First-principles data

At the DFT-r2SCAN level, Ag on the Co site in Co2FeAl [Fm-3m, No. 225] (12.5% Ag doping) shows a cell parameter a of 5.769 Å, a ⟨d⟩ from the doped site to its 8 NNs of 2.581 Å and a change in average atomic volume of 5.960 %.

At the r2SCAN+D3(BJ) level, Hf2PtS5Se [P3m1, No. 156] shows a cell parameter a of 3.610 Å and a c-axis length of 17.07 Å.

As measured, K3PdH5 (P4/mbm) has a = 7.432, c = 5.811 Å (diffraction). According to DFT-r2SCAN, K3PdH5 [P4/mbm, No. 127] has a cell parameter a of 7.345 Å and a c-axis length of 5.787 Å.

According to r2SCAN+rVV10, Re substituting for In (site 2 of 2) in In3Te4 [R-3m] (1 in 12) has a cell parameter a of 4.287 Å, a c-axis length of 39.52 Å, a ⟨d⟩ from the doped site to its 6 NNs of 2.711 Å and a change in average atomic volume of -3.397 %.

According to DFT-PBEsol, ErAu4 [I4/m, No. 87] has a cell parameter a of 6.644 Å, a c-axis length of 4.188 Å, a density of 17.16 g/cm³, a mean nearest-neighbour distance of 2.929 Å and a minimum distance between any two atoms of 2.918 Å.

At the r2SCAN+D3(BJ) level, Sb on the Se site (site 5 of 5) in ordered Hf0.75Ti0.25Se1.25Te0.75 [P3m1, No. 156] (5% Sb doping) shows a cell parameter a of 3.771 Å, a c-axis length of 25.70 Å, a ⟨d⟩ from the doped site to its 3 NNs of 2.887 Å and a change in average atomic volume of 0.103 %.

At the DFT-r2SCAN level, Sc4Ag2MgCu [Amm2, No. 38] shows a cell parameter a of 4.766 Å, a lattice parameter b of 6.890 Å, a c-axis length of 9.684 Å, a density of 5.048 g/cm³, a mean nearest-neighbour distance of 2.858 Å and a Cu–neighbour distance averaged over the 6 closest atoms of 2.855 Å.

According to DFT-r2SCAN, Sc2SbSe [R-3m] has a cell parameter a of 4.000 Å and a c-axis length of 19.79 Å.